DFT results

At the MACE-MPA-0 (machine-learned potential) level, Ti$_2$CuAl$_3$ [R$\bar{3}$m, No. 166] (remark: without LO-TO splitting) shows a top optical phonon of 469 cm-1. According to SevenNet-l3i5 (machine-learned potential), NbB$_4$ [P6$_3$/mmc, No. 194] (remark: without LO-TO splitting) has a top optical phonon of 932 cm-1. Experimentally, unstrained BN (hexagonal, AA' stacking, P63/mmc) has a highest zone-centre phonon of 1366 cm⁻¹ (Raman spectroscopy). At the r²SCAN+rVV10 level, hexagonal boron nitride (+1.2% [11$\bar{2}$0]/[0001] shear strain) (remark: doubtful: differences from other cells or methods may come from unequal k-meshes, smearings or other settings; without LO-TO splitting) shows a top optical phonon of 1371 cm-1. At the PBEsol level, SrPdRuGe2 [I-4m2] (remark: without LO-TO splitting) shows a top optical phonon of 253 cm-1. Experiment gives unstrained KNbO3 (R3m) a highest zone-centre phonon of 600 cm⁻¹ (A1(TO) frequency). At the r²SCAN+D3(BJ) level, rhombohedral potassium metaniobate [R3m, No. 160] (ε$_{biax}$ = +1% in the (11$\bar{2}$0) plane) (remark: without LO-TO splitting) shows a top optical phonon of 598 cm-1. According to LDA, ordered KLiSe$_{0.5}$Te$_{0.5}$ [P4mm, No. 99] (remark: without LO-TO splitting) has a top optical phonon of 362 cm-1. According to r2SCAN, MgCu2SiS4 [Pmn21] (-3.6% biaxial strain in the (010) plane) (remark: without LO-TO splitting) has a top optical phonon of 539 cm-1. According to HSE06, TlGa$_2$AlAs$_4$ [I$\bar{4}$2m, No. 121] (remark: without LO-TO splitting) has a top optical phonon of 372 cm-1. According to PBEsol, PbVO$_2$H [P4/mmm, No. 123] (remark: not the ground state; doubtful; without LO-TO splitting) has a top optical phonon of 1064 cm-1. According to PET-OMat-S (machine-learned potential), LiAlS$_2$ (lithium aluminum disulfide) [I$\bar{4}$2d, No. 122] (remark: without LO-TO splitting) has a top optical phonon of 426 cm-1. According to r2SCAN, Pb$_5$Sn$_3$ [R3m, No. 160] (remark: without LO-TO splitting) has a top optical phonon of 147 cm-1. According to r2SCAN, corundum-type V2O3 [R-3c] (remark: without LO-TO splitting) has a top optical phonon of 570 cm-1.